First-principles data

1. Al₄CoRh₂ (P4/mmm, #123), point defect Ag_{Rh} (site 1 of 2), on 1 of 8 sublattice sites: DFT-LDA energy of substitution 2.39 eV
2. Cs2SnSb2 (C2/c), Se substituting for Sb, 1 in 12: r2SCAN meta-GGA theoretical maximum gap around the Fermi energy 0.362 eV, theoretical gap between the highest occupied and lowest unoccupied levels 0.362 eV
3. ZnO (F-43m), Pt substituting for Zn, 1 in 16: r2SCAN meta-GGA lattice parameter a 4.579 Å, mean distance between the dopant and its 4 nearest neighbours 2.171 Å, atomic volume change ΔΩ/Ω0 1.757 %
4. Cd6S5Se (Pmmm), I substituting for S (site 3 of 3), 1 in 20: SG4 (remark: doubtful: it includes the strain energy of another functional's geometry) energy of substitution 0.19 eV
5. MoNb₃CN₂(100) surface (Immm, #71), 10.9-Å-thick slab: HISS theoretical band-gap energy 0.00 eV
6. Ni₄CoFe(110) surface (Pmm2, #25), 8.0-Å-thick slab: HISS D(E) averaged from about 0.2 eV below to about 0.2 eV above EF 0.202 states/eV per atom, spin polarization near EF 16.17 %, maximum atom-resolved spin moment 3.390 Bohr magnetons
7. chalcopyrite AlCuS₂ (I4̄2d, #122), point defect Te_{Cu}, on 1 of 8 sublattice sites: HSE06 hybrid DFT (remark: doubtful: a hybrid seldom loses a moment, so this one has probably kept a false state from its start) theoretical maximum gap around the Fermi energy 1.956 eV, theoretical gap between the highest occupied and lowest unoccupied levels 0.000 eV, total magnetization of the cell 0.000 Bohr magnetons, maximum atom-resolved spin moment 0.000 Bohr magnetons [experiment: undoped AlCuS2 (I-42d): band gap = 3.46 eV]
8. Sc₄SeS₃ (Cmmm, #65), point defect P_{S} (site 1 of 2), on 1 of 12 sublattice sites: DFT-LDA (remark: doubtful: it includes the strain energy of another functional's geometry) energy of substitution 0.89 eV
9. YZnSn (P63/mmc), In substituting for Sn, 1 in 12: r2SCAN meta-GGA D(E) averaged from about 0.4 eV below to about 0.4 eV above EF 0.157 states/eV per atom
10. Pd₄La₂As₃Te (C222, #21), point defect Si_{As} (5-fold site), on 1 of 9 sublattice sites: PET-OMat-S (machine-learned potential) energy of substitution -0.06 eV
11. Zr3TiO8 (Cmmm), Bi substituting for Zr (site 1 of 2), 1 in 6: r2SCAN meta-GGA lattice parameter a 6.823 Å, cell length b 6.827 Å, cell parameter along the c axis 6.440 Å, mean distance between the dopant and its 6 nearest neighbours 2.208 Å, atomic volume change ΔΩ/Ω0 2.229 %
12. 2H-NbS₂ (P6₃/mmc, #194), point defect Y_{Nb}, on 1 of 8 sublattice sites: HSE06+D3(BJ) energy of substitution -0.28 eV
13. Ru2IrCo2 (Cm): DFT (PBEsol) net spin moment 0.43 μB per atom
14. SnPbSe₂ (R3̄m, #166), point defect Br_{Se} (next to 6 Pb), on 1 of 16 sublattice sites: HSE06 hybrid DFT theoretical gap between the highest occupied and lowest unoccupied levels 0.000 eV
15. Ir₃FeRu(100) surface (C2/m, #12), 9.7-Å-thick slab: TM (remark: doubtful: it includes the strain energy of another functional's geometry) surface energy 3.40 J/m²
16. PtRu₂Ti₃(110) surface (P4/mmm, #123), 8.8-Å-thick slab: vdW-DF2 work function Φ 4.61 eV
17. TiTaIr2 (P4/mmm): vdW-DF-C09 D(E) averaged from about 0.4 eV below to about 0.4 eV above EF 0.594 states/eV per atom
18. Zr2Ni2Sn (P42/mnm), (100) surface, 14.0 Å film: HSEsol work function Φ 3.62 eV
19. Sb₄S₃SeTe₂ (Cm, #8): r2SCAN0 theoretical maximum gap around the Fermi energy 0.951 eV, theoretical gap between the highest occupied and lowest unoccupied levels 0.951 eV
20. Ge₃N₄, thin film exposing the (0001) face, approx. thickness 8 Å, As instead of the outermost N: HSE06 hybrid DFT E_vac − E_CBM 4.29 eV
21. Al₄AgYGe₂ (R3̄m, #166), point defect Cu_{Ag}, on 1 of 4 sublattice sites: HSE06 hybrid DFT energy of substitution -0.70 eV
22. Fe₂Te₃Se (Pm, #6), point defect Mn_{Fe} (next to 2 Se and 4 Te), on 1 of 8 sublattice sites: DFT-LDA (remark: doubtful: the moment doesn't fit the electron count, so bands are partly filled on this k-mesh) theoretical gap between the highest occupied and lowest unoccupied levels 0.000 eV
23. Co₂Se₃, thin film exposing the (0001) face, approx. thickness 10 Å, Mn instead of the outermost Co: HSE06 hybrid DFT theoretical band-gap energy 0.00 eV
24. Sn₂V(101) surface (I4/mcm, #140), 10.3-Å-thick slab: HSE06 hybrid DFT work function Φ 4.23 eV